Q: What does DFT (PBE) give for TiO2-II (Pbcn) (-0.75% biaxial strain in the (100) plane)?
A: The mean atomic volume is 10.4 Å3/atom.
Measurements on unstrained TiO2 (P42/mnm) find a volume of 10.39 Å³/atom (diffraction).

Q: What does PET-OMat-S (machine-learned potential) give for ZnHg2Te3 (C2)?
A: The modulus of rigidity (Hill average) is 10.66 GPa and the Young's modulus E in the Hill approximation is 26.32 GPa.

Task: estimate the DFT (PBE) result for TaScCa2O6 (I4/m).
Answer: mean atomic volume 12.6 Å3/atom

Task: estimate the DFT (r2SCAN) result for CaCuP (P-62m).
Answer: mean atomic volume 17.5 Å3/atom

Task: estimate the SevenNet-0+D3(BJ) (machine-learned potential) result for Zr2MgO5 (Cmcm).
Answer: mean atomic volume 13.7 Å3/atom

Q: What does DFT (PBE) give for Co7Lu4Ge6 (Im-3m)?
A: The lattice constant a is 8.010 Å.

Q: What does DFT (PBEsol) give for Ru2SnPb3O9 (P4/mmm) ((100) biaxial strain, ε = -2%)?
A: The electronic density of states near the Fermi level (within about 0.4 eV) is 0.394 states/eV per atom, the near-E_F spin polarization is -8.90 %, the largest atomic spin magnetic moment is 0.815 μB, the elastic strain energy is 10.29 meV atom⁻¹ and the half-trace of the in-plane stress tensor (compression negative) is -6.811 GPa.

Q: What does DFT (PBEsol) give for AlGaCr4C2 (P-6m2)?
A: The electronic density of states near the Fermi level (within about 0.2 eV) is 0.845 states/eV per atom.

Task: estimate the PET-OMat-S (machine-learned potential) result for PbAg2Ba (R-3m).
Answer: elastic stiffness c44 10.62 GPa, Hill-averaged Poisson ratio 0.321, polycrystalline longitudinal sound velocity 2.501 km/s, v_t (polycrystal) 1.285 km/s and θ_D^el 136.8 K

Task: estimate the DFT (LDA) result for Ta2W2Se5Te3 (P3m1) (remark: doubtful).
Answer: electronic density of states near the Fermi level (within about 0.4 eV) 0.435 states/eV per atom

Task: estimate the PET-MAD-S 1.6 (machine-learned potential) result for W3V2N5 (P-6m2) (-1.2% strain applied along the [0001] axis).
Answer: elastic strain energy 2.761 meV atom⁻¹ and uniaxial tensile stress (negative in compression) -7.578 GPa

Task: estimate the optB88-vdW result for AlN (F-43m).
Answer: Hill-averaged Poisson ratio 0.239, Vickers hardness H_V from an empirical formula 18.04 GPa, polycrystalline longitudinal sound velocity 10.49 km/s, v_t (polycrystal) 6.143 km/s and θ_D^el 918.8 K
As measured, AlN (P63mc) has a Poisson's ratio of 0.25 (ceramic, 298 K), a longitudinal speed of sound of 10.92 km/s (single crystal, average of measured single-crystal elastic constants) and a Debye temperature of 950 K. As measured, AlN (hexagonal, P63mc) has a microindentation hardness of 12 GPa. As measured, AlN (wurtzite, P63mc) has a transverse speed of sound of 6333 m/s.

Q: What does hybrid DFT (HSE06) give for a 2D slab of WSTe?
A: The calculated band gap E_g is 1.74 eV.

Task: estimate the DFT (LDA) result for SiGe (R3m).
Answer: mean atomic volume 21.1 Å3/atom

Task: estimate the DFT (PBEsol) result for ZrHf3O8 (Pmm2) (+0.5% strain applied along the [001] axis).
Answer: effective mass of electrons 0.95 mₑ

Q: What does PBE+D3(BJ) give for In2AlP3 (I-4m2)?
A: The reciprocal of the direction-averaged inverse hole effective mass is 0.211 mₑ, the modulus of rigidity (Hill average) is 35.67 GPa, the Young's modulus E in the Hill approximation is 91.93 GPa, the elastic stiffness c11 is 129.2 GPa and the elastic stiffness c12 is 32.78 GPa.